Calculated properties

r²SCAN predicts that Ge₄Ta₇ in C2/m has a volume of 17 Å³/atom.

r2SCAN+U gives CrF₃ (chromium(III) fluoride) in Pnma a largest atomic moment of 2.40 μB, a magnetisation of 0.00 T and a lead of parallel spins over the best other order of -8 meV per magnetic atom. In the lab, CrF3 (R-3c) shows an ordered moment of 3 μB (for Cr, 4.2 K).

PBEsol gives BeFe₆Ga in I4₁/amd a bulk modulus of 164 GPa.

a photovoltaic cell's simulation (drift-diffusion, with G0W0's gap and AMSET on r2SCAN's bands) gives BrI₂OTa in C2/m (light: lamp, lifetime: 1, gap: G0W0, bands: semilocal) a cell efficiency under the lamp of 1.8 %, an open-circuit voltage under the lamp of 1.25 V, a short-circuit current per watt under the lamp of 19 mA/W and a fill factor under the lamp of 76 %.

r²SCAN predicts that BaSb₂Zn in I4/mmm has a volume of 30 Å³/atom.

r²SCAN predicts that Ag₃Ba₃V₄ in C2/m has a volume of 27 Å³/atom.

r2SCAN+rVV10 gives As₂Cr₂Cu in P-6m2 an energy of formation of -0.1 eV/atom.

r²SCAN predicts that AlCO2N in C2/c has an energy of formation of -1.5 eV/atom.

DD-r2SCANH with spin-orbit coupling predicts that YPO₄ (yttrium phosphate) in Pnma has a theoretical band gap of 9.5 eV. When YPO4 (I41/amd) is measured, the optical gap is 8.55 eV (powder, 7 K, exciton peak in VUV luminescence excitation spectrum).

HSE06 gives Nb₂S₄V in Pbcm a theoretical band gap of 0.6 eV.

r2SCAN+rVV10 gives As₂SeZn₄ in P-4m2 an energy of formation of -0.4 eV/atom.

r2SCAN+U+rVV10 predicts that MnO₅PbZr in P4/nmm has a density of 6.14 g/cm³ and an energy above competing phases of 219 meV/atom.